r2SCANh gives PdPtHf₁₅Ti₇O₄₈ (space group #35) a calculated VBM–CBM gap of 2.35 eV.

HSE06 predicts that Th₂NiPtSn₂ (space group #115) has a calculated VBM–CBM gap of 0.58 eV.

HSE06 gives Tl2CaTe2 (space group R-3m) a calculated VBM–CBM gap of 1.03 eV.

DD-RSH-CAM with spin-orbit coupling gives SrIn2S4 (space group Fddd) a calculated VBM–CBM gap of 3.81 eV.

r2SCAN+rVV10 predicts that SnGe₂As₄ (space group #82) (remark: without spin-orbit coupling) has a calculated VBM–CBM gap of 0.09 eV.

DD-RSH-CAM with spin-orbit coupling predicts that Na₂PdSe₂ (space group #36) has a calculated VBM–CBM gap of 2.01 eV.

HSE06 predicts that Mg₃₈GeO₄₀ (space group #6) has a calculated VBM–CBM gap of 6.02 eV.

HSE06 gives K₄CaSi₂Se₂S₄ (space group #5) a calculated VBM–CBM gap of 4.10 eV.

r2SCAN predicts that InGeF₇ (space group #2) has a calculated VBM–CBM gap of 4.31 eV.

r2SCAN gives Cs3ScAs2 (space group Ibam) a calculated VBM–CBM gap of 0.90 eV.

r2SCAN+rVV10 gives K₂Nd₁₈Te₂₁ (space group #189) (remark: 4f levels left out) a calculated VBM–CBM gap of 0.00 eV.

r2SCAN+rVV10 predicts that ordered WTe₀.₅Se₁.₅ (space group #194) has a calculated VBM–CBM gap of 1.09 eV.

HSE06 gives Tb₄As₂Se₃ (space group #8) (remark: 4f levels left out) a calculated VBM–CBM gap of 0.69 eV.

an optimally tuned hybrid with spin-orbit coupling predicts that CuTh₂Nb₃O₁₂ (space group #15) has a calculated VBM–CBM gap of 3.50 eV.

HSE06 gives CsMg₅H₁₁ (space group #4) a calculated VBM–CBM gap of 3.91 eV.

HSE06 gives orthorhombic perovskite LaScO₃ a calculated VBM–CBM gap of 5.87 eV. In experiments on it, the band gap is 6.0 eV (onset of optical conductivity).

HSE06 gives Al₂TiO₅ (space group #9) a calculated VBM–CBM gap of 4.89 eV.

r2SCAN predicts that MgBeP₄O₁₂ (space group #20) has a calculated VBM–CBM gap of 6.45 eV.

HSE06 predicts that Tl₂GeO₃ (space group #4) (no spin) has a calculated VBM–CBM gap of 2.63 eV.

HSE06 gives C40 TiSi₂ (space group #180) a calculated VBM–CBM gap of 0.00 eV. In experiments on TiSi2 (ε), the band gap is 0 eV (metallic, no gap).

TASK gives Li3Ta8Ir8Al3Sn3Ge2 (space group R3m) a calculated VBM–CBM gap of 1.20 eV.

HSE06 gives ZnBeTe₂ (space group #122) a calculated VBM–CBM gap of 2.78 eV.

HSE06 gives K₂Pt₃Ge₄ (space group #139) a calculated VBM–CBM gap of 0.00 eV.

HSE06 gives PbSnO₃ (space group #148) a calculated VBM–CBM gap of 4.31 eV. In the lab, PbSnO3 (Fd-3m) shows a band gap of 2.8 eV (powder, UV-vis diffuse reflectance).